We ran DFT-PBEsol on Li3CuCl4 [R3m] and found that its calculated min. direct gap is 1.801 eV.

When Cd2HgZn3S6 [No. 156] is calculated with Stillinger-Weber (force field), the Voigt–Reuss–Hill shear modulus is 34.29 GPa, the Hill-averaged Young's modulus is 90.23 GPa, the elastic modulus C11 is 135.5 GPa, the elastic modulus C12 is 57.34 GPa, the elastic modulus C13 is 54.24 GPa and the elastic modulus C33 is 132.4 GPa.

When In2GaAs2Bi [No. 8] is calculated with DFT-r2SCAN, the Bi-site bond length averaged over the 4 nearest neighbours is 2.833 Å.

When LuH2Br [No. 166] is calculated with r2SCAN+D3(BJ), the mean atomic volume is 14.5 Å3/atom.

We ran DFT-PBEsol on Gd2Co2Si5Ge [Amm2] and found that its net magnetic moment μ is 1.37 μB per atom.

We ran DFT-r2SCAN on Cd2SeO [No. 115] (remark: doubtful: the cell and its end members may not have kept one structure) and found that its ΔE_mix vs. F-43m CdSe and F-43m CdO is 91.87 meV per atom.

We ran SCAN+rVV10 on Li2H6PtO6 [P-3] and found that its mean atomic volume is 7.1 Å3/atom.

When PdCuSbO [P4/nmm] is calculated with MS-PBEl, the mean atomic volume is 18.3 Å3/atom.

When RbMg4Sb3 [P4/mmm] is calculated with WC (remark: without LO-TO splitting), the highest optical phonon frequency at Γ is 275 cm⁻¹.

We ran rVV10 on ordered HfS0.25Se1.75 [No. 156] and found that its formation energy per atom is -1.33 eV per atom.

When In2Sb2TeSe5 [No. 6] is calculated with HSE06+D3(BJ), the calculated bandgap is 0.59 eV.

When AgCNS [C2/c] (at 8 GPa) is calculated with DFT-PBEsol, the mean atomic volume is 14.1 Å3/atom. Measurements on AgCNS (C2/c) at ambient pressure find a volume of 17.71 Å³/atom (diffraction).